Computed values

CaPdSb2O6 (R3) | r2SCAN (remark: doubtful: this method may have relaxed the cell to another structure than the given one) | wavenumber of the lowest-lying optical phonon at the Brillouin zone centre (negative if imaginary): 44.22 cm⁻¹ | mean electronic dielectric constant ε∞: 5.303
AgAuZnSiSe4 (I-4) | r2SCAN (remark: doubtful) | hole conductivity effective mass (directional harmonic mean): 0.193 m_0
Au2Cu2SnBi (I4mm) | MACE-MPA-0 (machine-learned potential) (remark: without LO-TO splitting) | maximum zone-center phonon frequency (no LO-TO splitting): 162 cm⁻¹
Pd2B (C2/m), at the lattice parameters of Ni2B | PBEsol | wavenumber of the lowest-lying optical phonon at the Brillouin zone centre (negative if imaginary): 232.5 cm⁻¹
V3Cu2 (I4/mmm) | HSE06 | formation enthalpy: 0.0 eV per atom
Na2Li2TiO4 (C2/m) | r²SCAN+D3(BJ)-ATM (remark: doubtful) | hole conductivity effective mass (directional harmonic mean): 1.327 m_0
Cd3Al2Se6 (R3) | PBEsol | static relative permittivity: 10
Hf3Si2 (P4/mbm), -3% biaxial strain parallel to (110) | HSE06 | mean atomic volume: 17 Å3/atom
Ag2Ga2SSe3 (C2) | PET-OMat-S (machine-learned potential) | formation enthalpy: -0.5 eV per atom
8H-SiC (P63mc), [1-100] axis strained uniaxially by -3% | Tersoff (force field) | mean atomic volume: 10 Å3/atom [measured: unstrained SiC (8-layer polytype, P63mc): volume 10.34 Å³/atom (diffraction)]
Ru2CuAl6 (P-3m1) | PBEsol | wavenumber of the lowest-lying optical phonon at the Brillouin zone centre (negative if imaginary): 59.76 cm⁻¹ | basal-plane resistivity due to electron-phonon scattering at 300 K: 21.45 μΩ-cm | c-axis electron-phonon resistivity at 300 K: 31.42 μΩ-cm | e-ph coupling constant: 0.627 | 300 K electron mean free path: 5.433 nm
CaMo2O4 (I41/amd), [100] axis strained uniaxially by +3.6% | LDA | maximum spin magnetic moment on a single atom: 1.426 μ_B